Computed values

With PBE, we obtain for La2Rh2Sn (P4/mbm) a magnetization M of 0.00 μB per atom.
Calculations on Mn3WO6 (#148) with r²SCAN+U yield a magnetization M of 0.00 μB per atom.
In the lab, C2H6O2S (Cmcm) shows a formation enthalpy of -449.8 kJ/mol, or -0.4238 eV/atom (quoted from NIST WebBook). Calculations on C2H6O2S (#63) with r²SCAN+D4 yield a ΔHf of -0.49 eV atom⁻¹.
In experiments on Ag2Te (P21/c), the volume is 22.56 Å³/atom (297 K, diffraction). Calculations on antifluorite silver telluride with r²SCAN+rVV10 yield an average volume per atom of 24.5 Å^3/atom.
Calculations on Bi2TeO6 (#14) with r2SCAN yield a magnetization M of 0.00 μB per atom.
With r2SCAN, we obtain for Ba6Zn5Ga5Si2 (#187) a maximum local moment m_max of 0.05 Bohr magnetons, a volume magnetization μ0M of 0.01 T, a Fermi-level spin polarization magnitude of 26 % and an energy advantage of parallel spin alignment over the best alternative arrangement of 1 meV per magnetic atom.
With r2SCAN, we obtain for Co2BeB3 (P6/mmm) a ΔHf of -0.20 eV atom⁻¹.
With r²SCAN+U, we obtain for Zn3Cr3O8 (R-3m) a maximum local moment m_max of 2.28 Bohr magnetons, a volume magnetization μ0M of 0.64 T, a Fermi-level spin polarization magnitude of 100 % and an energy advantage of parallel spin alignment over the best alternative arrangement of 16 meV per magnetic atom.
With r²SCAN+rVV10, we obtain for Li11Bi2I5 (#160) an average volume per atom of 27.9 Å^3/atom.
Calculations on TlSbTeSe (#14) with r2SCAN yield a ΔHf of -0.30 eV atom⁻¹.
Calculations on La2SnS4 (#122) with HSE06 yield a theoretical band gap of 2.22 eV.
With HSE06, we obtain for GeSiH2 (#198) a theoretical band gap of 3.70 eV.
With r2SCAN, we obtain for MnSn3S4 (#31) a crystal density of 4.44 g/cc, a decomposition energy (negative if stable) of 41 meV per atom and a cohesive energy of 3.71 eV atom⁻¹.
Calculations on MnICl (Pmm2) with r²SCAN+U yield an average volume per atom of 34.4 Å^3/atom.
Calculations on BaPt2Ge2 (I4/mmm) with r2SCAN yield an average volume per atom of 22.6 Å^3/atom.
In the lab, MnS (Fm-3m) shows a cohesive energy of 773.7 kJ/mol (298.15 K, atomisation enthalpy at 298 K). In the lab, MnS (cubic) shows a density of 3.99 g/cm³ (298 K). With r2SCAN, we obtain for manganese sulfide (#57) a crystal density of 3.05 g/cc, a decomposition energy (negative if stable) of 347 meV per atom and a cohesive energy of 3.87 eV atom⁻¹.
Calculations on Cs2CdSn (#63) (non-spin-polarized) with r2SCAN yield a ΔHf of -0.30 eV atom⁻¹.
Calculations on rhombohedral cesium lead fluoride with derived from G0W0 from HSE06 yield a G0W0 correction to the HSE06 band gap of 1.89 eV.
Calculations on Li11Sr2Ga6 (#166) with r2SCAN yield a maximum local moment m_max of 0.11 Bohr magnetons, a volume magnetization μ0M of 0.05 T and a Fermi-level spin polarization magnitude of 31 %.
Calculations on Cu3O4 (#12) with r2SCAN (remark: the magnetic order is undecided) yield a maximum local moment m_max of 0.25 Bohr magnetons, a volume magnetization μ0M of 0.16 T, a Fermi-level spin polarization magnitude of 55 % and an energy advantage of parallel spin alignment over the best alternative arrangement of 0.3 meV per magnetic atom.
In the lab, KBiP2S6 (P21) shows a band gap of 2.3 eV (powder, 295 K, UV-vis diffuse reflectance). With HSE06, we obtain for KBiP2S6 (#4) a theoretical band gap of 3.07 eV.
With HSE06, we obtain for Li4VO4F (#9) a theoretical band gap of 5.82 eV.
With r2SCAN, we obtain for Na7NbSiSe8 (#81) a theoretical band gap of 2.04 eV.
With r2SCAN, we obtain for LiPt2Ga4 (P4/mmm) a magnetization M of 0.00 μB per atom.